Crystal & Space group & Case & Method & Remark & top zone-centre optical mode [cm-1] & expt. \\
\hline
layered LiCoO2 & R-3m & - & PET-OMAD-S (machine-learned potential) & without LO-TO splitting & 597 & highest zone-centre phonon = 595 cm⁻¹ (rhombohedral layered, Raman spectroscopy) \\
CaMnF₂I₂ & R3̄m & - & PET-OMat-S (machine-learned potential) & without LO-TO splitting & 420 & - \\
LiZnB₂ & P6̄m2 & - & DFT (PBE) & without LO-TO splitting & 1291 & - \\
beta-Mg₂Si & - & in the Mg₂Ge lattice & PET-OMAD-S (machine-learned potential) & without LO-TO splitting & 271 & unstrained Mg2Si (Fm-3m): highest zone-centre phonon = 266.9 cm⁻¹ (300 K, infrared-active TO mode) \\